According to DFT-r2SCAN, hexagonal Ti3CuN in P63/mmc, No. 194 (constrained to the Ti3AuN lattice) has a calculated bandgap of 0.00 eV.
According to DFT (LDA), Ga3AlP3Sb in Amm2 has a calculated bandgap of 0.00 eV.
According to TASK, AuAlSe2 in I-42d has a calculated bandgap of 1.30 eV.
At the DFT-HSE06 level, LaZrPd2Sb2 in P-3m1 shows a calculated bandgap of 0.00 eV.
According to TPSS, tetragonal AgZnSbO4 in I-4, No. 82 (constrained to the AgZnPO4 lattice) has a calculated bandgap of 0.19 eV.
At the HISS level, monoclinic CoC2N2S2 in C2/m, No. 12 shows a calculated bandgap of 3.63 eV. As measured, it has a band gap of 3.2 eV (powder, diffuse reflectance).
According to WC, cubic CeAu2Mg in Fm-3m, No. 225 has a calculated bandgap of 0.00 eV.
At the DFT-r2SCAN level, trigonal In5AlP4Bi2 in P3m1, No. 156 shows a calculated bandgap of 0.00 eV.